B4AlSb3As2 in Imm2, +1.5% uniaxial strain along [001] | DFT-r2SCAN | calculated bandgap energy 0.00 eV
NbO4Y in I41/amd, #141, lattice parameters set to YVO4 values | DFT-HSE06 | calculated bandgap energy 5.85 eV; vs experimental value: unstrained NbO4Y (C2/c): band gap 4.1 eV (powder, absorption edge and luminescence excitation)
AuLaSnZn2 in I4mm, #107 | AM05 | calculated bandgap energy 0.00 eV
hexagonal InN | B3PW91 | calculated bandgap energy 0.93 eV; vs experimental value: band gap 0.68 eV (300 K, direct)
WCu2Al in P4mm | rSCAN | calculated bandgap energy 0.00 eV
VCu7 in Fm-3m | HISS | calculated bandgap energy 0.00 eV
ordered BeMgS0.5Te1.5 in P-4m2, #115 | DD-RSH-CAM | calculated bandgap energy 3.04 eV
CoTa3 in P4/mmm, #123 | DFT-HSE06 | calculated bandgap energy 0.00 eV
AlKO4Si in I-4, #82 | WC | calculated bandgap energy 4.81 eV
O3Te in R-3c, #167, (0001) plane strained biaxially by +1.2% | DFT-HSE06 | calculated bandgap energy 2.85 eV; vs experimental value: unstrained O3Te (R-3c): band gap 3.1 eV (reanalysis of a published diffuse reflectance spectrum)
Au2CdSr in R-3m, #166 | DFT-HSE06 | calculated bandgap energy 0.00 eV
AgNi2W in P4/mmm, #123 | DFT (LDA) | calculated bandgap energy 0.00 eV
NaTaF6 in Fm-3m | DFT-HSE06 | calculated bandgap energy 8.60 eV
GaAlSTeSe in P1 | DFT (LDA) | calculated bandgap energy 1.74 eV
KPSSe in Cc, #9, lattice parameters set to KSeAsS values | evGW0@r2SCAN | calculated bandgap energy 3.29 eV
CaO3Zr in R-3c, #167 | DFT-PBEsol | calculated bandgap energy 3.87 eV